First-principles data

* tetragonal YAlO2S (P4mm): r2SCAN E_f -3.11 eV per atom
* Co2PtNi (I4/mmm), -3% biaxial strain in the (100) plane, other dimensions held: AM05 magnetic moment 1.11 μB per atom
* L12 ZrRh3, +3.6% biaxial strain in the (111) plane, other dimensions held: HSE03 softest optical mode frequency at q = 0 (negative if unstable) 127.9 1/cm
* Ru2Si3 (I4/mmm): PBEsol softest optical mode frequency at q = 0 (negative if unstable) 115.1 1/cm
* PbHgSSe (P3m1): PBEsol hole conductivity effective mass (directional harmonic mean) 0.547 m0, Hill shear modulus 14.99 GPa, E_VRH 40.81 GPa, elastic stiffness c11 74.62 GPa, elastic stiffness c12 33.98 GPa
* rhombohedral CdHg6S7 (R3m): mBEEF (remark: doubtful: it includes the strain energy of another functional's geometry) E_f -0.24 eV per atom
* rhombohedral SrCaBi2O6 (R3), -2.25% biaxial strain in the (10-10) plane, other dimensions held: r2SCAN energy relative to the unstrained structure 10.08 meV/atom, average in-plane stress (σxx + σyy)/2 (tensile > 0) -5.011 GPa
* Nb3V2Ge (Cmmm): HSE06 average DOS within approximately ±0.4 eV of the Fermi level 0.716 states/eV per atom, largest normal-mode wavenumber at the simulation cell's Brillouin-zone center 283.9 1/cm, mixing energy relative to V5Ge and Nb5Ge in the Cmmm structure 38.42 meV/atom
* AgLi2LaP2 (P-3m1): HSE06 cell volume per atom 18.1 Å3/atom
* tetragonal CaCu2Si2N (I4/mmm): HSE06 E_f -0.40 eV per atom
* rhombohedral CdCN2 (R-3m), +3.6% shear strain between [11-20] and [1-100]: PBEsol static relative permittivity 11.8
* tetragonal TiWAl (I4mm): rev-vdW-DF2 cell volume per atom 15.9 Å3/atom
* tetragonal Ba4Bi2O (I4mm): HSE12 calculated direct band gap 1.328 eV
* α-quartz GeO2: LDA (remark: doubtful: it includes the strain energy of another functional's geometry) E_f -1.84 eV per atom; vs experimental value: formation enthalpy = -550 kJ/mol (298 K, thermochemical tables)
* cubic Mg2NiPd (Fm-3m): LDA (VWN) average DOS within approximately ±0.2 eV of the Fermi level 0.518 states/eV per atom, avg. Fermi velocity vF 5.845 10⁵ m/s
* SrCaSb4 (P-1): vdW-DF-cx cell volume per atom 29.8 Å3/atom
* monoclinic SOCl2 (P2_1/m), at 1 GPa: r²SCAN+D3(BJ) cell volume per atom 22.2 Å3/atom
* TaMn4Rh (F-43m): MS0 cell volume per atom 11.9 Å3/atom
* VW (Fd-3m), +0.75% biaxial strain in the (111) plane: r2SCAN cell volume per atom 14.7 Å3/atom
* tetragonal LiCd2AlSe4 (I-4), at 2 GPa: DSH calculated VBM–CBM gap 3.36 eV
* rhombohedral LaHI2 (R3m): optB88-vdW softest optical mode frequency at q = 0 (negative if unstable) 72.47 1/cm
* tetragonal Pb4MgTeSe4 (I4/m): PBEsol cell volume per atom 27.9 Å3/atom
* NaBiTe2 (R-3m): PBEsol cell volume per atom 32.1 Å3/atom
* orthorhombic ZrSn3O8 (Pmmm): PET-OMat-S (machine-learned potential) cell volume per atom 12.8 Å3/atom